Simulation summary

Calculations on intermetallic BaMgAl3 (I-4m2) with PBEsol (remark: without LO-TO splitting) yield a top zone-centre optical mode of 322 cm-1. With r2SCAN+rVV10, we obtain for PdGeS4 (P2/m) (at 8 GPa) a longest Pd–X distance (X = first-shell neighbor) of 2.355 Å and a change in cell volume of -13.65 %. With r2SCAN, we obtain for lithium magnesium rhodium hydride (LiMgRhH6) (F-43m) an effective mass of electrons of 0.49 m₀. With PBEsol, we obtain for intermetallic Zr6CuGa (Pm-3) an electronic density of states near the Fermi level (within about 0.2 eV) of 0.863 states/eV per atom, a Voigt–Reuss–Hill shear modulus of 55.82 GPa, a VRH Young's modulus of 143.4 GPa, an elastic stiffness c11 of 209.3 GPa, an elastic stiffness c12 of 61.49 GPa and an elastic stiffness c44 of 46.21 GPa. Calculations on lanthanum cadmium tin germanide (LaCd2SnGe) (I4mm) with PBEsol yield a calculated electronic band gap of 0.00 eV. Calculations on B4N2PAs (P3m1) (at 6 GPa) with r2SCAN yield an electronic density of states near the Fermi level (within about 0.2 eV) of 0.054 states/eV per atom. With r2SCAN, we obtain for smithsonite (ZnCO3) (R-3c) (-3% biaxial strain in the (11-20) plane) a calculated electronic band gap of 4.37 eV. Experimentally, unstrained Ni3Fe (Pm-3m) has a volume of 11.14 Å³/atom (diffraction). With PBEsol, we obtain for L12 Ni3Fe (Pm-3m) ((001) in-plane biaxial strain of +1.2%) a mean atomic volume of 10.7 Å^3/atom. Calculations on Ba4As2ClBr (P2/m) with HSE12s (remark: doubtful) yield an effective mass of electrons of 0.46 m₀. With PET-OMat-S (machine-learned potential), we obtain for In4GaAsSb4 (Imm2) ((001) in-plane biaxial strain of +1.2%) a mean atomic volume of 34.2 Å^3/atom. Calculations on ordered GaSe0.75S1.25 (P1) with PET-OMAD-S (machine-learned potential) yield a formation enthalpy of -0.46 eV atom⁻¹. When SrZn2N2 (P-3m1) is measured, the band gap is 1.6 eV (powder). With SOGGA11-X, we obtain for SrZn2N2 (P-3m1) a calculated Eg (direct) of 3.357 eV.